Computed values

GeSi5N8 in Pm, O substituting for N (site 8 of 8), 1 in 16 / DFT-PBE / substitution energy 0.82 eV
aluminium antimonide, (110) facet, 6.6 Å thick film / DFT-PBEsol / electron affinity 4.89 eV [lab value: electron affinity 3.65 eV (single crystal, (110) face, photoelectric threshold minus gap)]
H4Li4Rh in I4/m, (001) facet, 4.0 Å thick film / DFT-PBEsol / work function 3.07 eV
ordered Mg0.25Cd0.75, film, in (0001) orientation,, slab thickness of about 10 Å / DFT-PBEsol / work function 4.07 eV
C54 titanium digermanide in Fddd, (001) facet, 8.8 Å thick film / DFT-PBE / work function 3.86 eV
SnSi2N4 in P21/m, Sb substituting for Si (site 2 of 2), 1 in 8 / SCAN (remark: doubtful: it includes the strain energy of another functional's geometry) / substitution energy 6.19 eV
silver bismuth sulphide in R-3m, (11-20) facet, 4.1 Å thick film / DFT-PBE / ionization potential 5.19 eV
face-centered cubic elemental magnesium, (311) facet, 5.4 Å thick film / r2SCAN+D4 / surface energy 0.81 J/m² [lab value: Mg (P63/mmc): mean surface energy 0.79 J/m²]
Cu2WP2Cl2, neutral Cl vacancy in a sheet, 28-atom cell / r2SCAN+rVV10 (remark: doubtful) / electron affinity 4.59 eV
Si8TaW3 in Cmmm, substitutional Al impurity at the Si site (next to 5 Si, 1 Ta and 4 W), on 1 of 24 sublattice sites / DFT-PBEsol / lattice constant a 4.556 Å / lattice constant b 7.926 Å / lattice constant c 9.096 Å / mean distance from the doped site to its 10 nearest neighbours 2.651 Å / change in volume per atom 0.475 %
PdPtSi2 in Pmn2_1, neutral Si vacancy (site 2 of 2), +1.6% biaxial strain in the (001) plane of the ordered structure, 32-atom supercell / DFT (LDA) / density of states within about 0.4 eV of the Fermi level 0.240 states/eV per atom
GeSiW in I4mm, substitutional Sb impurity at the Ge site, on 1 of 9 sublattice sites / MACE-MPA-0 (machine-learned potential) / substitution energy 1.44 eV
palladium, neutral single vacancy, cell size N_atoms = 27 / DFT-PBEsol (remark: doubtful) / density of states within about 0.4 eV of the Fermi level 1.563 states/eV per atom
ordered Hf0.25Zr0.75O2 in Pmm2, neutral O vacancy (site 1 of 6), cell size N_atoms = 24 / HSE06@PBE / calculated widest gap near the Fermi level 3.569 eV / calculated gap between filled and empty levels 1.978 eV
ordered Hf0.5Ti0.5N in Pmmn / rev-vdW-DF2 / density of states within about 0.2 eV of the Fermi level 0.367 states/eV per atom
AgBaNiP2 in I-4m2 / MACE-MPA-0 (machine-learned potential) (remark: doubtful: it relaxed to a cell whose proportions differ from the given one's by over 8%) / bulk modulus 63 GPa
Ag2Cl3Cs2I3 in Fmm2 / DFT-PBEsol / calculated band gap 0.22 eV
GaAlN2 in Pmc21, neutral N vacancy (site 2 of 2), 32-atom cell, from the pure elements / DFT-PBE / defect formation energy 4.58 eV
ZrTi5O6 in P-6 / MACE-MPA-0 (machine-learned potential) / shear modulus (Hill average) 54.26 GPa / Young's modulus (Hill average) 147.8 GPa / highest zone-centre vibration of the computed cell 423.3 cm⁻¹ / energy of mixing from TiO and ZrO in the P-62m structure 7.869 meV/atom
ordered PdSi0.5Ge0.5 in Pmc2_1, (010) facet, 12.3 Å thick film / SevenNet-0 (machine-learned potential) / surface energy 1.18 J/m²
CuP2 in P21/c / DFT-PBE / lattice constant a 5.827 Å / lattice constant b 4.846 Å / lattice constant c 7.569 Å / density 4.226 g/cm³ / mean distance to the nearest neighbour 2.236 Å / β of the conventional cell 112.6 ° [lab value: a = 5.8, b = 4.806, c = 7.526 Å (X-ray diffraction, on the paper's own axes), density 4.2 g/cm³]
gallium monosulfide, substitutional Cd impurity at the Ga site in a sheet, on 1 of 18 sublattice sites / DFT-PBEsol (remark: doubtful) / ionization potential 6.09 eV
AlInNSb in R3m, (11-20) facet, 3.9 Å thick film / PBE+D3(BJ) / ionization potential 5.20 eV
ordered Ga0.2Al0.8As in I-4, (100) facet, 4.5 Å thick film / DFT-HSE06 (remark: doubtful: the step to a band edge, which was taken from another method's bands, may not hold here) / calculated band gap 0.55 eV
NiSe in P4/nmm / PET-OMat-S (machine-learned potential) (remark: doubtful: it includes the strain energy of another functional's geometry) / energy of formation -0.22 eV per atom [lab value: NiSe (phase not stated): formation enthalpy -74.9 kJ/mol, or -0.388 eV/atom (298 K)]
AlBiLaO6Sc in R3 / DFT-r2SCAN / calculated band gap 3.41 eV
Rh3Si2, film, in (0001) orientation,, slab thickness of about 10 Å / DFT-PBE / density of states within about 0.2 eV of the Fermi level 0.545 states/eV per atom
bismuth(I) iodide in P-1, substitutional Br impurity at the I site (site 4 of 4), on 1 of 16 sublattice sites / HSE06@PBE / calculated widest gap near the Fermi level 0.874 eV / calculated gap between filled and empty levels 0.874 eV [lab value: BiI (C2/m): band gap 0.17 eV (roughly, a direct gap, at 80 K, by angle-resolved photoemission, on a single crystal)]
Bi3Se4 in R-3m / DFT (LDA) (remark: doubtful: it includes the strain energy of another functional's geometry) / energy of formation -0.34 eV per atom [lab value: formation enthalpy -204.5 kJ/mol, or -0.3028 eV/atom (powder, 298 K, EMF of concentration cells)]
NbSe8TaW2 in P-6m2, neutral Ta interstitial, cell size N_atoms = 36 / LAK / density of states within about 0.4 eV of the Fermi level 0.364 states/eV per atom
N3TaW2 in P-62c / SevenNet-0 (machine-learned potential) / volume 10.7 Å³ per atom
ordered Ge0.25Si0.75 in Pm / DFT-PBE / lattice constant a 6.776 Å / lattice constant b 3.914 Å / lattice constant c 9.569 Å